| Crystal | Space group | System | Method | Remark | Result | experimental value |
|---|---|---|---|---|---|---|
| Br2MoNbS2 | Imm2, No. 44 | spin polarisation off | r²SCAN+rVV10 | - | formation energy -1.07 eV per atom | - |
| InKTe | Cmcm, No. 63 | - | HSEsol | - | calculated band gap 0.35 eV | - |
| Cl3CrRb | C2/c, No. 15 | - | DFT (PBE) | - | formation energy -1.43 eV per atom | - |
| Al2BeV | P4/nmm, No. 129 | - | DFT (PBE) | - | density 3.59 g/cm³; cohesive energy 4.13 eV/atom; states at Fermi level 0.64 per eV per atom | - |
| BaNi2Sn2 | C2/m, No. 12 | - | r2SCAN meta-GGA | - | magnetic moment 0.00 μB per atom | - |
| MnSnTe4Tl2 | I-42m, No. 121 | - | r2SCAN meta-GGA | - | volume 33.4 Å³ per atom | volume = 31.72 Å³/atom (175 K, diffraction) |
| TlPt2Se3 | P-3m1 | - | r²SCAN+rVV10 | - | formation energy -0.50 eV per atom | - |
| BaHgO2 | P63/mmc, No. 194 | - | r2SCAN meta-GGA | - | shear modulus 13 GPa; Young's modulus 35 GPa | - |
| La2NiO6V | P21/c, No. 14 | - | r2SCAN meta-GGA | the magnetic order is undecided | largest atomic moment 1.61 μB; magnetisation 0.29 T; lead of parallel spins over the best other order 0.0 meV per magnetic atom | - |
| K3SbSe4 | R3c, No. 161 | - | HSEsol | - | formation energy -0.96 eV per atom | - |
| ordered Hg0.5Zn0.5F2 | Cmmm, No. 65 | - | r2SCAN meta-GGA | - | volume 14.0 Å³ per atom | - |
| Cl13CsSn3Zn3 | P63, No. 173 | - | r2SCAN meta-GGA | - | volume 30.1 Å³ per atom | - |
| CoGeHf | Pnma, No. 62 | - | PBEsol+DMFT at 600 K with a fixed double counting, paramagnetic | - | paramagnet's gap by DMFT 0.0 eV; mass enhancement by DMFT 1.4; electronic heat capacity coefficient γ by DMFT, per formula unit 9.3 mJ/(mol K²); largest instantaneous local moment along one axis by DMFT 1.43 μB; paramagnet's largest lasting local moment along one axis by DMFT 0.3 μB | - |
| CdCl2-type Cl2Ni | R-3m, No. 166 | - | r²SCAN+U+rVV10 | - | volume 19.9 Å³ per atom | volume = 20.31 Å³/atom (diffraction) |
| K2SeBr6 | P-3 | - | optB86b-vdW | - | volume 31.6 Å³ per atom | K2SeBr6 (Fm-3m): volume = 30.91 Å³/atom (diffraction) |
| FFeO3Sr2 | P4/nmm, No. 129 | - | r2SCAN meta-GGA | - | volume 13.9 Å³ per atom | volume = 14.05 Å³/atom (293 K, diffraction) |